First-principles data

Crystal	Symmetry	System	Method	Remark	Result	measured
Ga3In5Sr3BaGe15	#146	-	r²SCAN+rVV10	-	volume per atom 24.9 Å³/atom	-
TaNbN2	P-6m2	gap: HSE06	an index that was given by hand	with an index that was given by hand	reticle-induced offset in best focus between two pitches 5.1 nm; thickness needed to block 193 nm light to OD 3 36 nm; dense-line contrast of the mask 95.7 %; film n at 193 nm 2.89; k_film(193 nm) 2.80	-
BeB10C4	C2	-	r²SCAN+rVV10 with the gap of HSE06, with independent particles	-	largest principal refractive index in the long-wavelength limit 2.76; WDD single-effective-oscillator energy Eo 6.8 eV	-
BeZn4O5	#44	-	r2SCAN	-	crystal density 5.47 g/cm^3; cohesive energy (E_coh) 4.23 eV per atom	-
Na4Cu2MnTiO8	P-1	-	r²SCAN+U	the magnetic order is undecided	magnetic moment 0.06 μB/atom	-
Ti5C4H	#12	-	r2SCAN	-	magnetic moment 0.00 μB/atom	-
AlTi(BO3)2	R-3	temperature: 300	Boltzmann equation in PET-OMat, on a structure that the potential relaxed and DFT didn't	without scattering by spins	lattice contribution to the thermal conductivity along b at 300 K (Boltzmann transport, ML interatomic potential) 20.47 W/(m·K); c-axis κ_lat at 300 K from Boltzmann transport with a machine-learned force field 19.44 W/(m·K)	-
MgB2C2	#58	-	r2SCAN	-	volume per atom 9.2 Å³/atom	-
Cm7Mo7O30	#148	-	r²SCAN+U	the magnetic order is undecided	site magnetic moment (max.) 6.62 μ_B; magnetization 0.97 T; energy change from FM to the most stable non-FM ordering -11 meV per magnetic atom	-
Be4CdTe5	#115	-	r²SCAN+rVV10	-	crystal density 5.29 g/cm^3; energy above the convex hull of competing phases 34 meV/atom; cohesive energy (E_coh) 3.36 eV per atom	-
rocksalt CaTe	-	-	r²SCANh	-	volume per atom 32.5 Å³/atom	volume 31.93 Å³/atom (diffraction)
ZnB2O4	#82	temperature: 300	r2SCAN	-	max. principal κL (300 K, BTE, r2SCAN) 29.15 W/(m·K); r2SCAN-BTE orientationally averaged lattice thermal conductivity at 300 K in the isotopically pure limit 30.23 W/(m·K); four-phonon contribution to the total scattering rate of heat-carrying phonons at 300 K (BTE, r2SCAN) 3.8 %; phonon MFP at 50% of cumulative κL at 300 K from the Boltzmann transport equation with r2SCAN 228.9 nm; lattice thermal conductivity κa at 300 K from r2SCAN BTE calculations 29.15 W/(m·K); phonon thermal conductivity along b at 300 K from r²SCAN Boltzmann transport calculations 29.15 W/(m·K)	-
Au2Ag3Ba	#191	-	r²SCAN, intrinsic part, bands filled at 300 K	two meshes differ by 24	r2SCAN spin Hall conductivity with spin polarization parallel to the spin current 30 ħ/e S/cm	-
WS2(10-10) surface	#157	-	r²SCAN+rVV10	perhaps lowered by a distortion	surface energy σ 0.77 J/m2	-
ScTlTe2	#166	-	r²SCAN+rVV10	-	crystal density 6.70 g/cm^3; energy above the convex hull of competing phases -50 meV/atom; cohesive energy (E_coh) 3.95 eV per atom	-
NbTa3O6	#2	-	HSE06	-	magnetic moment 0.00 μB/atom	-